Computed values

ordered Cs1.5Rb0.5PtCl6 (space group P-4m2, tetragonal) | PBE | total (electronic + ionic) dielectric constant: 6.5
ordered Mg0.5Zn0.5O (space group P4/mmm, tetragonal), ε_biax = -2.25% in the (100) plane | LDA | total (electronic + ionic) dielectric constant: 14.1
c-boron nitride, +2.4% [110] uniaxial strain | r²SCAN | total (electronic + ionic) dielectric constant: 7.1 [measured: unstrained BN (cubic, F-43m): static permittivity = 7.1 (300 K, IR reflectivity)]
alpha-quartz silica, ε_biax = +3% in the (0001) plane | PBEsol+D3(BJ)-ATM | total (electronic + ionic) dielectric constant: 4.7 [measured: unstrained SiO2 (α-quartz, P3121): static permittivity = 4.6 (single crystal)]
calcium fluoride (CaF2) (space group Fm-3m, cubic), ε_biax = +2% in the (001) plane | PBE | total (electronic + ionic) dielectric constant: 9.4 [measured: unstrained CaF2 (fluorite, Fm-3m): static permittivity = 6.81 (at 1 MHz)]
zinc-blende AlP (space group F-43m), +1.6% biaxial strain in the (110) plane | PBEsol | total (electronic + ionic) dielectric constant: 10.6 [measured: unstrained AlP (zincblende, F-43m): static permittivity = 9.8 (298 K)]
Zn3S2Se (space group Imm2), -3% biaxial strain in the (010) plane, other dimensions held | PBEsol | total (electronic + ionic) dielectric constant: 8.8
aluminum nitride (AlN) (space group F-43m, cubic), -2% [001] uniaxial strain | r²SCAN | total (electronic + ionic) dielectric constant: 8.0 [measured: AlN (F-43m): static permittivity = 8.07 (film, from the ellipsometric dielectric function)]
Al3NP2 (space group Cmc21, orthorhombic) | PBEsol | total (electronic + ionic) dielectric constant: 11.8
BiLi2NbO6 (space group R-3, rhombohedral), ε_biax = +0.75% in the (0001) plane | PBE | total (electronic + ionic) dielectric constant: 49.2
AlO6ScY2 (space group P-6m2, hexagonal), at 6 gigapascals | PBEsol | total (electronic + ionic) dielectric constant: 17.3
β-silicon nitride (space group P63/m, hexagonal), P63/m symmetry prior to optimization | PBEsol | total (electronic + ionic) dielectric constant: 8.2 [measured: static permittivity = 7.9 (β, ceramic, 298 K)]